First-principles data

compound	space group	system	observed	method	remark	result
tetragonal In2PAs	P-4m2, no. 115	+2.25% strain along [001], no Poisson relaxation	-	B3LYP	-	calculated band gap 0.92 eV
BaCaVO4	I4mm	+1.5% biaxial strain in the (100) plane	-	PBEsol	-	lattice constant c 12.89 Å; density 5.156 g/cm³; mean distance to the nearest neighbour 2.097 Å; shortest distance from Ca to its first shell of neighbours 2.489 Å; longest distance from Ca to its first shell of neighbours 2.757 Å; strain normal to the (100) plane -0.880 %
hexagonal TaAs (tantalum monoarsenide)	P-62m, no. 189	-	-	PBEsol	-	density of states within about 0.2 eV of the Fermi level 0.383 states/eV per atom
SnTaTe4	P-6m2	-	-	revTPSS	doubtful: it includes the strain energy of another functional's geometry	formation energy -0.16 eV/atom
V2NbCN2	Pm	-	-	r²SCAN	-	density 6.306 g/cm³; mean distance to the nearest neighbour 1.966 Å; lattice constant a 4.998 Å; lattice constant b 2.805 Å; lattice constant c 5.069 Å; β of the conventional cell 119.5 °
orthorhombic Ni2Ta2O7	Ima2, no. 46	-	-	PBE+U	-	volume 13.4 Å³/atom
tetragonal Zn2MnO4	P4_122, no. 91	-	-	PBE+U	-	net magnetic moment 0.43 μB/atom
cubic BaZrO3	Pm-3m	started as Amm2	density = 6.26 g/cm³ (cubic, theoretical (X-ray) density), a = 4.193 Å (cubic perovskite)	PBE	-	density 6.042 g/cm³; mean distance to the nearest neighbour 2.293 Å; lattice constant a 4.236 Å; shortest distance from Zr to another atom 2.118 Å
MgZnNBr	R3m	at 0.5 GPa	-	LDA	-	volume 14.4 Å³/atom
rhombohedral Zn3InAlO6	R3m, no. 160	+2% axial strain in the [0001] direction	-	PBEsol	-	mean transverse strain -0.606 %
tetragonal Al2ScInN4	I-4m2, no. 119	-	-	PET-MAD-S 1.6+D3(BJ) (machine-learned potential)	-	formation energy -1.21 eV/atom
monoclinic Si2GeSb4	P2_1/m, no. 11	-	-	PET-MAD-S 1.6 (machine-learned potential)	-	volume 32.8 Å³/atom
C15 ScAl2	Fd-3m, no. 227	ε_biax = +1.5% in the (001) plane	-	r²SCAN	-	density of states within about 0.2 eV of the Fermi level 0.570 states/eV per atom; energy relative to the unstrained cell 5.715 meV/atom; mean in-plane stress, positive in tension 3.266 GPa
trigonal LaF3 (lanthanum(III) fluoride)	P-3m1, no. 164	pressurized to 12 GPa	LaF3 (P-3c1) at ambient pressure: optical gap = 10.1 eV (295 K, synchrotron VUV absorption edge)	HSE06@PBE	doubtful: the result may have an error that comes from the set-up or the analysis	calculated smallest direct gap 10.64 eV
trigonal VSnS4	P3m1, no. 156	ε_biax = -2.25% in the (0001) plane	-	HSE06	-	calculated band gap 0.74 eV
hexagonal NbSn3Se8	P-6m2, no. 187	-	-	PBE+D3(BJ)	-	volume 23.4 Å³/atom
cubic dilithium sulfide	-	ε_biax = -2% in the (001) plane	-	AM05	-	lowest optical phonon at the zone centre (negative if imaginary) 340.9 cm⁻¹; mean electronic relative permittivity 3.898; long-wavelength refractive index (mean over directions) 1.974; birefringence (extraordinary less ordinary index) 0.006
chalcopyrite MgSiP2	I-42d	-	-	PBEsol	-	bulk modulus 76 GPa
A15 trivanadium silicide	Pm-3n, no. 223	fixed V3Ge cell	-	r²SCAN	doubtful: the average over energy may be far from the value at the Fermi level itself, and can even change the other way	density of states within about 0.2 eV of the Fermi level 1.463 states/eV per atom
trigonal CsAu3PCl	P3m1, no. 156	-	-	HSE06@PBE	-	calculated smallest direct gap 1.227 eV
monoclinic BeZn3Te4	Cm, no. 8	+3% axial strain in the [001] direction	-	PBE	-	longest distance from Zn to its first shell of neighbours 2.712 Å; mean transverse strain -0.722 %
trigonal Ti4Al2CN	P-3m1, no. 164	-	-	PBE	-	density of states within about 0.2 eV of the Fermi level 0.457 states/eV per atom
tetragonal In2Ga2Al3P7	I-4m2, no. 119	-3% strain along [001], no Poisson relaxation	-	SevenNet-l3i5 (machine-learned potential)	-	energy relative to the unstrained cell 6.872 meV/atom; uniaxial stress, positive in tension -3.284 GPa
tetragonal ScTaFe3Pt3	P-4m2, no. 115	-	-	AM05	-	density of states within about 0.2 eV of the Fermi level 0.665 states/eV per atom; spin polarisation near the Fermi level -86.14 %; largest spin moment on one atom 2.228 μB